Computed values

Calculations on MnIrRhSn in Pmmm with PBEsol+SOC (remark: not the ground state) yield a density of electronic states g(E) within roughly 0.2 eV on either side of the Fermi level of 0.629 states/eV per atom, a highest spin moment of any atom of 3.610 μ_B and a highest atom-resolved orbital moment m_L in absolute value of 0.052 μ_B.
With DFT-PBEsol, we obtain for GaAlSb2 in P2/m, No. 10 a K_0 of 50 GPa.
With DFT (r2SCAN), we obtain for Ta3Mo2WB6 in C2, No. 5 a density of electronic states g(E) within roughly 0.4 eV on either side of the Fermi level of 0.330 states/eV per atom.
With rVV10, we obtain for VSnS3Se in P3m1, No. 156 (on the lattice of VPtS3Se) (remark: without LO-TO splitting) a highest phonon wavenumber at q = 0 (without LO–TO splitting) of 365 cm-1.
With B3PW91, we obtain for Li4CuBr5 in R3m, No. 160 a calculated VBM–CBM gap of 3.64 eV.
Calculations on Ba3FeBi2O9 in P-3m1, No. 164 (+4.5% shear strain between [11-20] and [1-100]) with PET-OMat-S (machine-learned potential) yield a strain energy of 6.231 meV per atom and a shear stress τ of 2.828 GPa.
With TASK, we obtain for PbB2S4 in I422, No. 97 a hole effective mass (harmonic mean over directions) of 0.597 mₑ.
Calculations on BaBeAsH in P3m1, No. 156 with MACE-MPA-0 (machine-learned potential) yield an average volume per atom of 18.8 Å^3/atom.
With DFT-PBEsol, we obtain for La2AgIn3 in P3m1, No. 156 (at 6 GPa) a density of electronic states g(E) within roughly 0.2 eV on either side of the Fermi level of 0.476 states/eV per atom.
Calculations on Zr4Ge2CN in P-3m1 with hybrid DFT (HSE06) yield an average volume per atom of 16.0 Å^3/atom.
With DFT (LDA), we obtain for Au2ZnCl4 in I-42m, No. 121 (remark: doubtful: it includes the strain energy of another functional's geometry) an E_f of -0.47 eV/atom.
Calculations on Mo2N in Pmmn with DFT-PBEsol yield an average volume per atom of 11.7 Å^3/atom. Measurements on Mo2N (I41/amd) find a volume of 11.76 Å³/atom (diffraction).